Formula & Space group & Case & Functional & Remark & Result & observed \\
\hline
trigonal HfSnS2Se2 & No. 156 & - & GLLB-SC & - & calculated energy gap 1.33 eV & - \\
orthorhombic TiRu2IrO8 & No. 35 & - & DFT (LDA) & - & V/N 10.2 Å^3/atom & - \\
cubic FeCoPd2 & No. 225 & - & EAM (force field) & - & V/N 13.1 Å^3/atom & - \\
MoSeTe & - & sheet, +1% biaxial strain in its plane & DFT-PBE & doubtful & electron affinity χ 4.50 eV & - \\
ilmenite-type LiTaO3 & No. 148 & +5.4% shear strain between [11-20] and [0001] & r²SCAN+rVV10 & - & calculated direct gap E_g,dir 4.924 eV & unstrained LiTaO3 (R3c): smallest direct gap 4.9 eV (298 K) \\
tetragonal CdSnO2 & No. 129 & - & r²SCAN+rVV10 & - & formation enthalpy -1.18 eV atom⁻¹ & - \\
tetragonal ordered LaGa0.5Al0.5O3 & No. 123 & - & DFT-PBEsol & - & calculated energy gap 3.37 eV & - \\
cubic LaAlO3 & - & +2.4% biaxial strain in the (001) plane & DFT-PBE & - & wavenumber of the lowest-lying optical phonon at the Brillouin zone centre (negative if imaginary) 128.0 cm-1 & - \\
trigonal Li2ZrF6 & - & -1% biaxial strain in the (0001) plane & DFT (LDA) & doubtful & hole effective mass (harmonic mean over directions) 3.889 m_0 & - \\
NaY3S3TeSe & P-6 & - & SevenNet-0 (machine-learned potential) & - & B_0 30 GPa & - \\
orthorhombic AlGa2N3 & No. 36 & +2.4% uniaxial strain along [010] & DFT-PBEsol & - & V/N 11.2 Å^3/atom & - \\
2H-SiC & P63mc & +0.75% biaxial strain in the (0001) plane & DFT-PBEsol & without LO-TO splitting & highest-frequency Γ mode without LO–TO splitting 820 cm-1 & unstrained SiC (3-layer polytype, F-43m): highest zone-centre phonon 795 cm⁻¹ (Raman) \\
B2 NiAl & No. 221 & - & PET-OMat-S (machine-learned potential) & - & arithmetic mean of the Voigt and Reuss shear moduli 73.47 GPa; VRH Young's modulus 190.8 GPa; elastic stiffness constant C11 204.5 GPa; elastic stiffness constant C12 134.2 GPa; elastic stiffness constant C44 119.8 GPa & shear modulus 71.5 GPa (B2, 298 K), Young's modulus 195 GPa (single crystal, scanning acoustic microscopy and depth-sensing indentation), C11 199 GPa, C12 135.4 GPa (single crystal), C44 112.1 GPa (single crystal) \\
Tc2Al & I4/mmm & -1.5% uniaxial strain along [001] & DFT-PBEsol & - & V/N 13.7 Å^3/atom & - \\
monoclinic ordered Ta0.5Nb0.5Al3 & No. 12 & at 8 GPa & DFT-r2SCAN & - & calculated energy gap 0.00 eV & - \\
tetragonal CrFeB2 & No. 109 & - & revPBE & - & magnetic moment per atom 0.51 μB per atom & - \\